r²SCAN shifted to the HSE06 gap predicts that the potassium holmium beryllium fluoride KHoBeF$_{6}$ in P2$_{1}$/m, monoclinic has a real part of the refractive index at 589 nm with the electric field 55° off the a axis of 1.44, a principal index of refraction at λ = 589 nm with vibration direction 32° from c of 1.45 and a n$_{b}$(589 nm) of 1.46. r²SCAN+rVV10 shifted to the HSE06 gap gives Ba(SeH)I in C2/m a real part of the refractive index at 589 nm with the electric field 49° off the a axis of 1.95, a n$_{b}$(589 nm) of 1.96 and a principal index of refraction at λ = 589 nm with vibration direction 35° from c of 1.98. r²SCAN+rVV10 shifted to the HSE06 gap gives the cesium potassium uranium sulfide CsKUS$_{3}$ in C2/c, monoclinic a RI at 589 nm (almost normal to the bc plane) of 1.93, a n$_{b}$(589 nm) of 2.06 and a principal index of refraction at λ = 589 nm with vibration direction 3° from c of 2.15. r²SCAN shifted to the HSE06 gap predicts that CsBrO$_{3}$ (cesium bromate) in R3m, rhombohedral has a refractive index at 589 nm (E ⊥ c) of 1.82 and a n$_{c}$(589 nm) of 1.62. As measured, CsBrO3 (R3m) has a refractive index of 1.608 (hexagonal, at 589 nm, in the basal plane) and a refractive index of 1.601 (powder, at 589 nm, along c, grain immersion in white light). r²SCAN shifted to the HSE06 gap predicts that CoIO$_{6}$Ra in P312, trigonal has a refractive index at 589 nm (E ⊥ c) of 1.99 and a n$_{c}$(589 nm) of 1.87. r²SCAN+rVV10 shifted to the HSE06 gap predicts that the cesium thallium selenide CsTlSe in P4/nmm, tetragonal has a refractive index at 589 nm (E ⊥ c) of 2.92 and a n$_{c}$(589 nm) of 2.99. r²SCAN+U+rVV10 shifted to the HSE06 gap predicts that BrFeO$_{3}$Sr$_{2}$ in P4/nmm, tetragonal has a refractive index at 589 nm (E ⊥ c) of 2.03 and a n$_{c}$(589 nm) of 2.00. r²SCAN+U shifted to the HSE06 gap gives Sr2FeCrO6 in P1 a principal index of refraction at λ = 589 nm with vibration direction 51° from c of 2.84, a real part of the refractive index at 589 nm with the electric field 52° off the b axis of 2.90 and a real part of the refractive index at 589 nm with the electric field 46° off the b axis of 3.94. r²SCAN+rVV10 shifted to the HSE06 gap gives the copper gallium telluride CuGa$_{5}$Te$_{8}$ in C2, monoclinic a principal index of refraction at λ = 589 nm with vibration direction 24° from c of 3.89, a n$_{b}$(589 nm) of 3.96 and a real part of the refractive index at 589 nm with the electric field 24° off the a axis of 4.06. r²SCAN shifted to the HSE06 gap predicts that TlCu7S4 in P4/n has a refractive index at 589 nm (E ⊥ c) of 3.75 and a n$_{c}$(589 nm) of 4.08. r²SCAN+rVV10 shifted to the HSE06 gap gives C$_{17}$H$_{11}$IN$_{6}$ in Cc, monoclinic a n$_{b}$(589 nm) of 2.09, a principal index of refraction at λ = 589 nm with vibration direction 28° from c of 2.14 and a real part of the refractive index at 589 nm with the electric field 51° off the a axis of 2.38. r²SCAN+rVV10 shifted to the HSE06 gap predicts that the thallium chloride TlCl$_{4}$ in C2/m, monoclinic has a principal index of refraction at λ = 589 nm with vibration direction 25° from c of 1.85, a n$_{b}$(589 nm) of 1.86 and a real part of the refractive index at 589 nm with the electric field 13° off the a axis of 1.94. r²SCAN+rVV10 shifted to the HSE06 gap gives C6H11BrO2 in P21/c a real part of the refractive index at 589 nm with the electric field 8° off the a axis of 1.57, a refractive index (589 nm, nearly ⊥ ab plane) of 1.67 and a n$_{b}$(589 nm) of 1.71. r²SCAN+rVV10 shifted to the HSE06 gap gives At$_{2}$Fe in Ibam, orthorhombic a n (E ∥ a, λ = 589 nm) of 2.63, a n$_{b}$(589 nm) of 2.61 and a n$_{c}$(589 nm) of 2.82. r²SCAN shifted to the HSE06 gap gives CuSO$_{4}$ (copper(II) sulfate) in Pnma, orthorhombic a n (E ∥ a, λ = 589 nm) of 1.79, a n$_{b}$(589 nm) of 1.84 and a n$_{c}$(589 nm) of 1.80. When CuSO4 (Pnma) is measured, the refractive index is 1.733 (chalcocyanite, at 589 nm) and the refractive index is 1.733 (at 589 nm, 298 K). r²SCAN+U shifted to the HSE06 gap predicts that the rubidium cerium tin bromide RbCeSn$_{2}$Br$_{8}$ in P-1, triclinic has a real part of the refractive index at 589 nm with the electric field 40° off the a axis of 1.84, a principal index of refraction at λ = 589 nm with vibration direction 27° from c of 1.90 and a real part of the refractive index at 589 nm with the electric field 48° off the b axis of 1.92.